Computed values

Compound & Space group & System & Theory & Result & experimental value \\
\hline
VZrCSi & #123 & - & DFT (PBEsol) & elastic constant C13 56.41 GPa; elastic constant C33 294.2 GPa; elastic constant C44 50.49 GPa; Poisson's ratio (Hill average) 0.279; longitudinal speed of sound in a polycrystal 7.241 km/s; transverse speed of sound in a polycrystal 4.011 km/s & - \\
TiSi2C3 & #119 & - & DFT (LDA) & elastic constant C13 145.0 GPa; elastic constant C33 336.1 GPa; elastic constant C44 66.66 GPa; Poisson's ratio (Hill average) 0.322; longitudinal speed of sound in a polycrystal 9.499 km/s; transverse speed of sound in a polycrystal 4.864 km/s & - \\
CsLuS2 & #166 & - & DFT (PBEsol) & elastic constant C13 26.80 GPa; elastic constant C33 100.7 GPa; elastic constant C44 29.28 GPa; Poisson's ratio (Hill average) 0.241; longitudinal speed of sound in a polycrystal 3.896 km/s; transverse speed of sound in a polycrystal 2.276 km/s & - \\
GaAlP2 & #115 & -2% biaxial strain in the (001) plane & DFT (PBEsol) & elastic constant C13 68.87 GPa; elastic constant C33 149.7 GPa; elastic constant C44 62.40 GPa; energy relative to the unstrained cell 7.445 meV/atom; Poisson's ratio (Hill average) 0.279; longitudinal speed of sound in a polycrystal 6.937 km/s & - \\
Pt2Si & I4/mmm & - & DFT (PBEsol) & elastic constant C13 193.8 GPa; elastic constant C33 258.9 GPa; elastic constant C44 64.99 GPa; Poisson's ratio (Hill average) 0.365; longitudinal speed of sound in a polycrystal 4.616 km/s; transverse speed of sound in a polycrystal 2.131 km/s & - \\
AgPN2 & #122 & - & DFT (PBEsol) & elastic constant C13 165.8 GPa; elastic constant C33 274.1 GPa; elastic constant C44 105.1 GPa; Poisson's ratio (Hill average) 0.317; longitudinal speed of sound in a polycrystal 6.994 km/s; transverse speed of sound in a polycrystal 3.621 km/s & - \\
matlockite-type BaFCl & #129 & - & DFT (PBEsol) & elastic constant C13 38.39 GPa; elastic constant C33 67.47 GPa; elastic constant C44 20.12 GPa; Poisson's ratio (Hill average) 0.314; longitudinal speed of sound in a polycrystal 4.007 km/s; transverse speed of sound in a polycrystal 2.088 km/s & C13 31.9 GPa (sound velocities), C33 65.6 GPa (sound velocities), C44 20.4 GPa (sound velocities) \\
MgHgS2 & P-4m2 & - & DFT (PBEsol) & elastic constant C13 51.97 GPa; elastic constant C33 65.24 GPa; elastic constant C44 24.55 GPa; Poisson's ratio (Hill average) 0.370; longitudinal speed of sound in a polycrystal 4.016 km/s; transverse speed of sound in a polycrystal 1.824 km/s & - \\
GeSiC2 & #115 & -0.5% uniaxial strain along [001] & DFT (PBEsol) & elastic constant C13 131.1 GPa; elastic constant C33 348.6 GPa; elastic constant C44 214.6 GPa; energy relative to the unstrained cell 0.270 meV/atom; uniaxial stress, positive in tension -1.396 GPa; Poisson's ratio (Hill average) 0.180 & - \\
TaMo2 & P-3m1 & - & DFT (PBEsol) & elastic constant C13 201.1 GPa; elastic constant C33 352.4 GPa; elastic constant C44 122.3 GPa; Drude plasma energy (mean over directions) 7.700 eV; Drude plasma energy (in the basal plane) 7.572 eV; Drude plasma energy (along c) 7.948 eV & - \\
MoTaC2 & #164 & - & DFT (PBEsol) & elastic constant C13 255.5 GPa; elastic constant C33 673.5 GPa; elastic constant C44 234.2 GPa; Drude plasma energy (mean over directions) 4.961 eV; Drude plasma energy (in the basal plane) 5.057 eV; Drude plasma energy (along c) 4.764 eV & - \\
RuCoAl2 & #123 & - & DFT (PBEsol) & elastic constant C13 144.3 GPa; elastic constant C33 342.4 GPa; elastic constant C44 134.2 GPa; Poisson's ratio (Hill average) 0.258; longitudinal speed of sound in a polycrystal 7.060 km/s; transverse speed of sound in a polycrystal 4.031 km/s & - \\
NbMoN & #156 & - & DFT (r2SCAN) & elastic constant C13 243.2 GPa; elastic constant C33 405.3 GPa; elastic constant C44 73.19 GPa; Drude plasma energy (mean over directions) 6.740 eV; Drude plasma energy (in the basal plane) 6.440 eV; Drude plasma energy (along c) 7.304 eV & - \\
hcp elemental magnesium & #194 & - & DFT (PBEsol) & elastic constant C13 23.19 GPa; elastic constant C33 71.31 GPa; elastic constant C44 19.92 GPa; Poisson's ratio (Hill average) 0.281; longitudinal speed of sound in a polycrystal 5.979 km/s; transverse speed of sound in a polycrystal 3.297 km/s & C13 20.8 GPa (single crystal), C33 61.7 GPa (hexagonal, single crystal, 293 K, ultrasonic), C44 16.4 GPa (experimental value quoted from the AIP Handbook), Poisson's ratio 0.291 (293 K, isotropic aggregate), longitudinal speed of sound 5.74 km/s, transverse speed of sound 3170 m/s \\
AuCu2In & #164 & - & DFT (PBEsol) & elastic constant C13 107.5 GPa; elastic constant C33 199.8 GPa; elastic constant C44 49.86 GPa; Drude plasma energy (mean over directions) 7.719 eV; Drude plasma energy (in the basal plane) 8.102 eV; Drude plasma energy (along c) 6.887 eV & - \\
InScN2 & P-4m2 & - & revPBE & elastic constant C13 103.7 GPa; elastic constant C33 151.1 GPa; elastic constant C44 60.10 GPa; Poisson's ratio (Hill average) 0.341; longitudinal speed of sound in a polycrystal 6.004 km/s; transverse speed of sound in a polycrystal 2.946 km/s & - \\
TaWC & #156 & - & DFT (r2SCAN) & elastic constant C13 193.8 GPa; elastic constant C33 551.8 GPa; elastic constant C44 161.2 GPa; Drude plasma energy (mean over directions) 5.836 eV; Drude plasma energy (in the basal plane) 5.607 eV; Drude plasma energy (along c) 6.268 eV & - \\
NbMo3 & P4/mmm & - & DFT (PBEsol) & elastic constant C13 153.5 GPa; elastic constant C33 461.0 GPa; elastic constant C44 90.41 GPa; Drude plasma energy (mean over directions) 7.755 eV; Drude plasma energy (in the basal plane) 7.778 eV; Drude plasma energy (along c) 7.709 eV & - \\
BGa2AlN4 & #111 & - & DFT (PBEsol) & elastic constant C13 167.5 GPa; elastic constant C33 332.1 GPa; elastic constant C44 188.2 GPa; Poisson's ratio (Hill average) 0.242; Vickers hardness (empirical estimate) 21.25 GPa; longitudinal speed of sound in a polycrystal 9.047 km/s & - \\
BGaP2 & R3m & - & DFT (PBEsol) & elastic constant C13 50.73 GPa; elastic constant C33 282.1 GPa; elastic constant C44 73.13 GPa; Poisson's ratio (Hill average) 0.210; Vickers hardness (empirical estimate) 12.13 GPa; longitudinal speed of sound in a polycrystal 7.600 km/s & - \\
TiNbCAs & P4/mmm & - & r²SCAN+D3(BJ) & elastic constant C13 70.59 GPa; elastic constant C33 421.1 GPa; elastic constant C44 75.79 GPa; Poisson's ratio (Hill average) 0.254; longitudinal speed of sound in a polycrystal 7.178 km/s; transverse speed of sound in a polycrystal 4.125 km/s & - \\
α-zirconium & #194 & at 4.5 GPa & DFT (PBEsol) & elastic constant C13 87.31 GPa; elastic constant C33 192.9 GPa; elastic constant C44 19.69 GPa; Poisson's ratio (Hill average) 0.382; longitudinal speed of sound in a polycrystal 4.631 km/s; transverse speed of sound in a polycrystal 2.021 km/s & Zr (P63/mmc) at ambient pressure: C13 65.3 GPa (single crystal, 298 K), longitudinal speed of sound 4.65 km/s (polycrystal, 293 K); Zr (hcp, P63/mmc) at ambient pressure: C33 164.8 GPa (single crystal, 298 K); Zr (hexagonal, P63/mmc) at ambient pressure: C44 32 GPa (single crystal, 293 K), transverse speed of sound 2250 m/s, or 2.25 km/s (298 K); Zr (α, hcp, P63/mmc) at ambient pressure: Poisson's ratio 0.33 (polycrystal) \\
SrMg2N2 & #164 & +1.6% biaxial strain in the (0001) plane & DFT (PBEsol) & elastic constant C13 48.76 GPa; elastic constant C33 175.6 GPa; elastic constant C44 82.70 GPa; energy relative to the unstrained cell 4.622 meV/atom; mean in-plane stress, positive in tension 3.260 GPa; Poisson's ratio (Hill average) 0.187 & - \\
GaAlSb2 & #115 & - & DFT (PBEsol) & elastic constant C13 39.00 GPa; elastic constant C33 80.82 GPa; elastic constant C44 37.86 GPa; Poisson's ratio (Hill average) 0.262; Vickers hardness (empirical estimate) 4.545 GPa; longitudinal speed of sound in a polycrystal 4.373 km/s & Al0.5Ga0.5Sb (alloy, F-43m): Knoop hardness 335 kgf/mm² (polycrystal) \\